First-principles data

Calculations on beta-tellurium dioxide with PBE+D3(BJ) yield a volume of 15.2 Å³ per atom. When it is measured, the volume is 15.36 Å³/atom (diffraction).
With PET-OMAD-S (machine-learned potential), we obtain for monoclinic ordered GaP0.5As0.5 [Cm] a volume of 21.4 Å³ per atom.
With GGA-PBE, we obtain for orthorhombic Ta3CN2 [Amm2] a volume of 11.8 Å³ per atom.
With DFT-LDA, we obtain for orthorhombic AlInPAs [Pmm2] a volume of 23.4 Å³ per atom.
Calculations on orthorhombic lanthanum monoselenide (LaSe) [Immm] with GGA-PBE yield a volume of 28.4 Å³ per atom. Experimentally, LaSe (Fm-3m) has a volume of 27.65 Å³/atom (diffraction).
With GGA-PBEsol, we obtain for CeNi2GaP [Fmm2] a volume of 15.1 Å³ per atom.
Calculations on trigonal ordered Hf0.5Zr0.5Cl3 [P-31m] with DFT-LDA yield a volume of 24.1 Å³ per atom.
Calculations on rhombohedral bismuth(III) telluride (Bi2Te3) [R-3m] with PBE+D3(BJ) yield a volume of 33.6 Å³ per atom. As measured, Bi2Te3 (R-3m) has a volume of 33.87 Å³/atom (diffraction).
With SevenNet-0 (machine-learned potential), we obtain for tetragonal VTaTiC3 [I4mm] a volume of 10.2 Å³ per atom.
With MACE-MPA-0+D3(BJ) (machine-learned potential), we obtain for alpha-aluminum orthophosphate a volume of 12.9 Å³ per atom. When it is measured, the volume is 12.89 Å³/atom (diffraction).
Calculations on rhombohedral ordered Mg0.5Cd0.5Te [R3m] with GGA-PBEsol yield a volume of 33.8 Å³ per atom.
With GGA-PBE, we obtain for orthorhombic MoW2S9 [Cmmm] a volume of 28.0 Å³ per atom.
Calculations on tetragonal Ni2La3B2N3 [I4/mmm] with PET-OMat-S (machine-learned potential) yield a volume of 14.2 Å³ per atom. In the lab, it shows a volume of 14.38 Å³/atom (diffraction).
With PBEsol+D3(BJ)-ATM, we obtain for rhombohedral WSSe [R3m] a volume of 17.6 Å³ per atom.
Calculations on ZrN [P63/mmc] with GGA-PBE yield a volume of 12.1 Å³ per atom. As measured, ZrN (Fm-3m) has a volume of 11.99 Å³/atom (diffraction).
Calculations on Al2CoCu [P4/mmm] with GGA-PBEsol yield a volume of 12.1 Å³ per atom.
Calculations on tetragonal TlCuSe2 [I-42d] with GGA-PBEsol yield a volume of 25.1 Å³ per atom. In experiments on it, the volume is 24.81 Å³/atom (diffraction).
Calculations on monoclinic Ga3P2As [Cm] with PET-OMat-S (machine-learned potential) yield a volume of 21.8 Å³ per atom.
Calculations on monoclinic ordered Hf0.5Zr0.5O2 [Pc] with GGA-PBE yield a volume of 11.5 Å³ per atom.
With PET-OMat-S+D3(BJ) (machine-learned potential), we obtain for rhombohedral InSbSTe2 [R3m] a volume of 28.4 Å³ per atom.
With PET-MAD-S 1.6+D3(BJ) (machine-learned potential), we obtain for monoclinic In2AgNaS4 [C2] a volume of 25.1 Å³ per atom.
Calculations on hexagonal Mg2PBr [P-6m2] with GGA-PBE yield a volume of 26.0 Å³ per atom.
Calculations on hexagonal indium monotelluride (InTe) [P63/mmc] with PBE+D3(BJ) yield a volume of 35.4 Å³ per atom. In the lab, InTe (Fm-3m) shows a volume of 29.22 Å³/atom (diffraction).
Calculations on Hf4CN3 [C2/m] with PET-OMAD-S (machine-learned potential) yield a volume of 11.6 Å³ per atom.